Computed values

r2SCAN run on Pd3Au (I4/mmm), -1.5% biaxial strain in the (100) plane finished: length of lattice vector c = 7.801 angstrom, density ρ = 13.86 g/cm^3, average nearest-neighbor distance ⟨dNN⟩ = 2.756 angstrom, smallest first-neighbour distance of gold = 2.766 angstrom, first-shell Au bond distance (max.) = 2.817 angstrom, out-of-plane strain normal to (100) = 2.494 %
r2SCAN run on monoclinic AuRbCsF6 (Cm, no. 8), (010) biaxial strain, ε = +1% (remark: doubtful: two programs disagree under PBEsol) finished: length of lattice vector c = 4.966 angstrom, first-shell Rb bond distance (max.) = 3.173 angstrom
r2SCAN run on tetragonal ordered BeSe0.5Te0.5 (I-42d, no. 122), (100) biaxial strain, ε = +0.75% finished: length of lattice vector c = 10.89 angstrom, density ρ = 4.666 g/cm^3, average nearest-neighbor distance ⟨dNN⟩ = 2.309 angstrom, smallest first-neighbour distance of tellurium = 2.439 angstrom, first-shell Te bond distance (max.) = 2.441 angstrom, out-of-plane strain normal to (100) = -0.580 %
r2SCAN run on tetragonal Cd2SiS4 (I-42m, no. 121), +2% uniaxial deformation along [100] finished: length of lattice vector c = 9.576 angstrom, density ρ = 3.630 g/cm^3, average nearest-neighbor distance ⟨dNN⟩ = 2.249 angstrom, smallest first-neighbour distance of silicon = 2.130 angstrom, first-shell Si bond distance (max.) = 2.130 angstrom, avg. transverse strain εT = -0.706 %
PBEsol run on rhombohedral ZrCoF6 (R-3, no. 148) finished: length of lattice vector c = 13.81 angstrom, density ρ = 3.396 g/cm^3, average nearest-neighbor distance ⟨dNN⟩ = 2.008 angstrom; vs measured: a = 5.466, c = 13.982 Å (diffraction)
r2SCAN run on rutile IrO2, +2% uniaxial deformation along [100] finished: length of lattice vector c = 3.158 angstrom, density ρ = 11.67 g/cm^3, average nearest-neighbor distance ⟨dNN⟩ = 1.962 angstrom, smallest first-neighbour distance of oxygen = 1.962 angstrom, first-shell O bond distance (max.) = 1.994 angstrom, avg. transverse strain εT = -0.864 %; vs measured: unstrained IrO2 (P42/mnm): a = 4.505, c = 3.159 Å (diffraction); unstrained IrO2 (tetragonal, P42/mnm): density 11.66 g/cm³
r2SCAN+rVV10 run on h-BN (P63/mmc) (remark: doubtful) finished: length of lattice vector c = 6.526 angstrom; vs measured: a = 2.51, c = 6.69 Å (hexagonal, graphite-like (B12))
r2SCAN run on cristobalite-type BAsO4 (I-4), +2.4% biaxial strain in the (110) plane finished: length of lattice vector c = 6.988 angstrom, density ρ = 3.494 g/cm^3, average nearest-neighbor distance ⟨dNN⟩ = 1.512 angstrom, smallest first-neighbour distance of oxygen = 1.475 angstrom, first-shell O bond distance (max.) = 1.475 angstrom, out-of-plane strain normal to (110) = -1.569 %; vs measured: unstrained BAsO4 (H0_7, I-4): a = 4.468, c = 6.81 Å; unstrained BAsO4 (I-4): density 3.64 g/cm³
r2SCAN run on rhombohedral AgCd (R-3m, no. 166) (remark: doubtful: two programs disagree under PBEsol) finished: length of lattice vector c = 14.33 angstrom
r2SCAN run on tetragonal ordered Ga0.5Al0.5N (P4/mmm, no. 123), (100) biaxial strain, ε = +1% finished: length of lattice vector c = 4.181 angstrom, density ρ = 5.755 g/cm^3, average nearest-neighbor distance ⟨dNN⟩ = 2.075 angstrom, smallest first-neighbour distance of nitrogen = 2.075 angstrom, first-shell N bond distance (max.) = 2.091 angstrom, out-of-plane strain normal to (100) = -0.326 %
PBEsol run on LiBeAs (P4/nmm), +3% biaxial strain in the (100) plane finished: length of lattice vector c = 6.337 angstrom, density ρ = 3.362 g/cm^3, average nearest-neighbor distance ⟨dNN⟩ = 2.457 angstrom, smallest first-neighbour distance of arsenic = 2.314 angstrom, first-shell As bond distance (max.) = 2.368 angstrom, out-of-plane strain normal to (100) = -0.468 %; vs measured: unstrained LiBeAs (P4/nmm): a = 3.749, c = 6.219 Å (X-ray diffraction); unstrained LiBeAs (ZrSiS type, P4/nmm): density 3.41 g/cm³ (single crystal)
r2SCAN run on trigonal ordered Sn1.5Si1.5Pb (P3m1, no. 156), (10-10) biaxial strain, ε = +0.5% finished: length of lattice vector c = 14.59 angstrom, density ρ = 5.770 g/cm^3, average nearest-neighbor distance ⟨dNN⟩ = 2.646 angstrom, smallest first-neighbour distance of tin = 2.610 angstrom, first-shell Sn bond distance (max.) = 2.945 angstrom, out-of-plane strain normal to (10-10) = -0.260 %